{"compound": "tetragonal SnInLa4Si4", "space_group": "P4/m", "system": "at 4.5 GPa", "method": "DFT-r2SCAN", "atomic volume [Å³/atom]": 24.0}
{"compound": "tetragonal Ni6CoMn", "space_group": "P4/mmm", "system": "uniaxial strain ε = +3% along [001]", "method": "DFT-PBE", "atomic volume [Å³/atom]": 11.3}
{"compound": "trigonal Mn2NCl", "space_group": "P3m1", "system": "FM ordering", "method": "DFT-PBE", "remark": "doubtful", "atomic volume [Å³/atom]": 13.4}
{"compound": "rock-salt NaF", "space_group": "Fm-3m", "method": "DFT-PBE", "atomic volume [Å³/atom]": 13.0, "experimental value": "volume = 12.44 Å³/atom (303 K, diffraction)"}
{"compound": "L12 FePt3", "space_group": "Pm-3m", "method": "DFT-PBEsol", "remark": "not the ground state", "atomic volume [Å³/atom]": 14.3, "experimental value": "volume = 14.42 Å³/atom (diffraction)"}
{"compound": "trigonal zinc diselenide", "space_group": "P-3m1", "method": "PBE+D3(BJ)", "atomic volume [Å³/atom]": 19.5}
{"compound": "tetragonal NiFeMn2", "space_group": "P4/mmm", "system": "+1% (100) biaxial strain", "method": "DFT-PBEsol", "remark": "doubtful", "atomic volume [Å³/atom]": 10.3}
{"compound": "hexagonal Ga3In2Sc3", "space_group": "P-6m2", "method": "CHGNet 0.3.0 (machine-learned potential)", "atomic volume [Å³/atom]": 21.1}